Calculated properties

Formula & Space group & System & Functional & Result & experiment \\
\hline
InGaBiI & P63mc & (10-10) surface, 13.2 Å film & PBE+D3 & conduction band minimum below the vacuum level 4.54 eV & - \\
lutetium disilicate(110) surface & C2/m, monoclinic & 15.9-Å-thick slab & r²SCAN & valence band maximum below the vacuum level 6.93 eV & - \\
CdHg2STe2 & P3m1 & - & Stillinger-Weber (force field) & lowest q = 0 optical phonon frequency ν_opt (minus sign if imaginary) 34.97 cm-1 & - \\
CoAgSi4 & R-3m & (11-20) surface, 7.6 Å film & GGA-PBE & workfunction 4.85 eV & - \\
SiSn & Imm2 & (010) surface, 11.1 Å film, hydrogen-capped & GGA-PBE & valence band maximum below the vacuum level 4.63 eV & - \\
Si2CSn & I-42d, tetragonal & - & LDA & single-crystal elastic constant C44 105.6 GPa; highest Γ-point phonon frequency of the simulation cell 683.1 cm-1; Voigt-Reuss-Hill Poisson ratio ν_VRH 0.226; longitudinal wave velocity of the polycrystalline aggregate 6.917 km/s; transverse sound velocity v_t of the polycrystalline aggregate 4.118 km/s; Debye temperature (elastic) 536.2 K & - \\
TiTa2Co9 & Cmmm, orthorhombic & - & PET-OMat-S (machine-learned potential) & atomic volume 11.8 Å3/atom & - \\
Pb2SSe(110) surface & P4/mmm, tetragonal & 12.0-Å-thick slab & WC & calculated lowest direct band-gap energy E_dir 0.923 eV & bulk PbS0.5Se0.5 (alloy, Fm-3m): band gap 0.33 eV (300 K) \\